When full-Heusler LiIrGa₂ is calculated with DFT-PBEsol, the DOS within ~0.2 eV of EF is 0.387 states/eV per atom, the average band velocity magnitude at EF is 8.169 10⁵ m/s, the VRH shear modulus G is 44.54 GPa, the VRH-averaged elastic modulus E is 120.9 GPa, the C11 is 161.6 GPa and the C12 is 131.5 GPa.
In experiments on KCrF3 (C2/m), the ordered moment is 3.34 μB (for Cr, at 10 K, by neutron diffraction, on a polycrystal). We ran DFT-PBEsol on KCrF3 in Pm-3m (at 6 GPa) and found that its DOS within ~0.2 eV of EF is 0.168 states/eV per atom, its spin polarization near EF is 100 % and its largest on-site spin moment is 3.500 μ_B.
When Cd₄SnS₃Te₂ in I4mm, no. 107 is calculated with DFT-r2SCAN, the DOS within ~0.2 eV of EF is 0.140 states/eV per atom.
When auricupride (AuCu₃) (+3% axial strain along [001] at fixed cross-section) is calculated with DFT-PBE, the DOS within ~0.2 eV of EF is 0.305 states/eV per atom and the average band velocity magnitude at EF is 8.277 10⁵ m/s.
When Ti2SiGe in Pmmm (-3% uniaxial strain along [001]) is calculated with DFT (LDA), the DOS within ~0.2 eV of EF is 0.558 states/eV per atom, the strain energy per atom is 3.273 meV atom⁻¹ and the uniaxial normal stress (compression negative) is -2.115 GPa.
When Au₃Ag₃Sn₂ in Pmm2, no. 25 (under uniaxial strain of +1.6% in the [010] direction) is calculated with DFT-PBEsol (remark: doubtful), the DOS within ~0.2 eV of EF is 0.305 states/eV per atom.
We ran DFT-r2SCAN on PtCuAl2 in P4/mmm and found that its DOS within ~0.2 eV of EF is 0.229 states/eV per atom and its average band velocity magnitude at EF is 11.04 10⁵ m/s.
When HfZr₄CN₄ in Imm2, no. 44 is calculated with DFT-PBEsol, the DOS within ~0.2 eV of EF is 0.310 states/eV per atom.
When TiMoN₂ in P3̄m1, no. 164 (in the HfMoN₂ lattice) is calculated with DFT-PBEsol, the DOS within ~0.2 eV of EF is 0.309 states/eV per atom.
We ran DFT-PBEsol on Zr2CN in Pmmn (remark: doubtful: the k-mesh, or the interpolation on it, may be too coarse) and found that its DOS within ~0.2 eV of EF is 0.220 states/eV per atom.
We ran DFT-PBE on TiCoSi in P6̄2m, no. 189 (under uniaxial strain of -3% in the [11̄00] direction) and found that its DOS within ~0.2 eV of EF is 0.692 states/eV per atom, its strain energy per atom is 9.237 meV atom⁻¹ and its uniaxial normal stress (compression negative) is -7.638 GPa.
We ran DFT-r2SCAN on InBBi₂ in R3m, no. 160 and found that its DOS within ~0.2 eV of EF is 0.497 states/eV per atom and its average band velocity magnitude at EF is 6.619 10⁵ m/s.
When Y₂AgO₄ in I4/mmm, no. 139 is calculated with DFT-r2SCAN (remark: doubtful), the DOS within ~0.2 eV of EF is 0.071 states/eV per atom.
We ran DFT-PBEsol on Ag₃Cu₃Sn₂ in Pmm2, no. 25 (+2% (001) biaxial strain, out-of-plane dimension fixed) and found that its DOS within ~0.2 eV of EF is 0.275 states/eV per atom and its average in-plane normal stress (+ tensile, − compressive) is 4.170 GPa.
When ditungsten nitride in P4₂/mnm, no. 136 is calculated with revPBE, the DOS within ~0.2 eV of EF is 0.613 states/eV per atom.
We ran AM05 on Ag₂Ni₃ in R3̄m, no. 166 and found that its DOS within ~0.2 eV of EF is 1.873 states/eV per atom and its largest on-site spin moment is 0.002 μ_B.
We ran DFT-PBE on ZrTi5 in P-6m2 and found that its DOS within ~0.2 eV of EF is 1.007 states/eV per atom.
In experiments on unstrained PdMn (P4/mmm), the ordered moment is 4.4 μB (for Mn, neutron diffraction). We ran DFT-PBE on PdMn in Pm3̄m, no. 221 (in the NiMn lattice) and found that its DOS within ~0.2 eV of EF is 0.652 states/eV per atom, its average band velocity magnitude at EF is 5.152 10⁵ m/s, its spin polarization near EF is -44.96 % and its largest on-site spin moment is 3.613 μ_B.
When an atomically thin sheet of cupric iodide is calculated with r²SCAN+rVV10, the DOS within ~0.2 eV of EF is 0.813 states/eV per atom.
We ran DFT-PBE on TaNbCN in Pmm2 (+3% uniaxial strain along [010], other dimensions held) and found that its DOS within ~0.2 eV of EF is 0.577 states/eV per atom, its average band velocity magnitude at EF is 3.455 10⁵ m/s, its strain energy per atom is 15.66 meV atom⁻¹ and its uniaxial normal stress (compression negative) is 14.61 GPa.
We ran DFT-PBEsol on europium hexaboride in Pm3̄m, no. 221 (remark: doubtful) and found that its DOS within ~0.2 eV of EF is 0.361 states/eV per atom and its spin polarization near EF is 85.86 %.
When HfTi₂NbN₄ in P4mm, no. 99 is calculated with DFT-PBEsol, the DOS within ~0.2 eV of EF is 0.396 states/eV per atom.
We ran DFT-PBEsol on CoRu2Si6 in Immm and found that its DOS within ~0.2 eV of EF is 0.321 states/eV per atom.
We ran DFT-PBE on an atomically thin sheet of MoReS₄ (+0.8% in-plane biaxial strain) and found that its DOS within ~0.2 eV of EF is 0.578 states/eV per atom, its strain energy per atom is 1.186 meV atom⁻¹ and its average in-plane stress (tensile positive) is 0.667 N/m.